DFT (PBE) gives GaB2N2P [P3m1] a formation enthalpy of -0.35 eV atom⁻¹.

As measured, ZnWO4 (P2/c) has a formation enthalpy of -293 kcal/mol (298 K). DFT (r2SCAN) predicts that monoclinic ZnWO4 has a formation enthalpy of -2.15 eV atom⁻¹.

DFT (PBEsol) predicts that NaLi2Bi [Fm-3m] has a formation enthalpy of -0.52 eV atom⁻¹.

revTPSS predicts that BeZnS2 [P6_3mc] (remark: doubtful: it includes the strain energy of another functional's geometry) has a formation enthalpy of -0.86 eV atom⁻¹.

PET-OMat-S (machine-learned potential) gives TlInS2-II a formation enthalpy of -0.53 eV atom⁻¹.

PET-OMAD-S (machine-learned potential) predicts that CuS2 [Pa-3] has a formation enthalpy of -0.20 eV atom⁻¹.

DFT (PBEsol) predicts that In4P3Bi [P-43m] has a formation enthalpy of -0.07 eV atom⁻¹.

PET-OMAD-S (machine-learned potential) gives Cd4SeS3 [P-43m] a formation enthalpy of -0.61 eV atom⁻¹.

PET-OMAD-S (machine-learned potential) predicts that WSiAs [P4/nmm] has a formation enthalpy of -0.17 eV atom⁻¹.

When VPt3 (I4/mmm) is measured, the formation enthalpy is -110 kJ/mol (direct synthesis calorimetry at 1473 K). PET-OMat-S (machine-learned potential) predicts that D022 VPt3 has a formation enthalpy of -0.46 eV atom⁻¹.

revPBE+D3(BJ) gives CaSn2Ge2 [P-3m1] a formation enthalpy of -0.26 eV atom⁻¹.

DFT (r2SCAN) gives HfSiC2 [P-4m2] a formation enthalpy of -0.14 eV atom⁻¹.

PET-OMat-S (machine-learned potential) predicts that half-Heusler VCoSn [F-43m] has a formation enthalpy of -0.13 eV atom⁻¹.

PET-OMat-S (machine-learned potential) predicts that Mo2RhCu [P4mm] has a formation enthalpy of 0.11 eV atom⁻¹.

In the lab, TiP (hexagonal, P63/mmc) shows a formation enthalpy of -283 kJ/mol (298 K). DFT (PBE) gives TiP [P6_3/mmc] a formation enthalpy of -1.15 eV atom⁻¹.

PET-MAD-S 1.6 (machine-learned potential) predicts that TaWNb2 [Fm-3m] has a formation enthalpy of -0.02 eV atom⁻¹.

DFT (PBE) predicts that CaZnSe2 [P3m1] has a formation enthalpy of -1.14 eV atom⁻¹.

DFT (PBEsol) gives WTaCuAl5 [P4/mmm] a formation enthalpy of -0.15 eV atom⁻¹.

PET-OMat-S (machine-learned potential) gives HfTaN2 [P-6m2] a formation enthalpy of -1.45 eV atom⁻¹.

DFT-LDA predicts that NaSnSi [P4/nmm] has a formation enthalpy of 0.08 eV atom⁻¹.

PET-OMat-S (machine-learned potential) predicts that Ni3Pd [P6_3/mmc] has a formation enthalpy of 0.05 eV atom⁻¹.

DFT (PBEsol) predicts that SbAuPdSn [P3m1] has a formation enthalpy of -0.33 eV atom⁻¹.

In experiments on TiAl (P4/mmm), the formation enthalpy is -72.7 kJ/mol. DFT-LDA predicts that gamma-TiAl [P4/mmm] (remark: doubtful: it includes the strain energy of another functional's geometry) has a formation enthalpy of -0.44 eV atom⁻¹.

DFT (PBEsol) predicts that In3BP4 [P-43m] has a formation enthalpy of -0.06 eV atom⁻¹.